First-principles data

When rhombohedral Ti$_7$NbN$_8$ (space group R$\bar{3}$m) is calculated with r²SCAN, the V/N is 9.6 Å³/atom.

We ran r2SCAN+rVV10 on rhombohedral Tl$_4$Ge$_8$S$_3$ (space group R$\bar{3}$m) and found that its V/N is 25.9 Å³/atom.

When NaAlSn5 (space group P1) is calculated with r2SCAN+rVV10, the V/N is 31.5 Å³/atom.

When pyrochlore Sm$_2$Pt$_2$O$_7$ is calculated with HSE, the V/N is 12.4 Å³/atom.

When tetragonal ZnIn$_2$SnAs$_4$ (space group I$\bar{4}$2m) is calculated with rev-vdW-DF2, the V/N is 27.4 Å³/atom.

We ran r2SCAN+U on triclinic Nd$_4$NiMn$_3$O$_{12}$ (space group P$\bar{1}$) and found that its V/N is 11.7 Å³/atom.

We ran HSE on trigonal GeSi$_7$C$_8$ (space group P3m1) and found that its V/N is 10.5 Å³/atom.

Experiment gives PbO (P4/nmm) a volume of 19.88 Å³/atom (300 K, diffraction). When tetragonal PbO (space group P4/nmm) is calculated with r²SCAN, the V/N is 21.2 Å³/atom.

When hexagonal Sr$_2$AuSi$_3$ (space group P6/mmm) is calculated with r²SCAN, the V/N is 23.6 Å³/atom.

When monoclinic ZnSe$_2$O$_5$ (space group C2/c) is calculated with r2SCAN+D4, the V/N is 13.1 Å³/atom.

When V3BN (space group Cmcm) is calculated with r²SCAN, the V/N is 9.8 Å³/atom.

As measured, MoB2 (P6/mmm) has a volume of 8.36 Å³/atom (diffraction). When tetragonal MoB$_2$ (space group I4$_1$/amd) is calculated with r²SCAN, the V/N is 8.7 Å³/atom.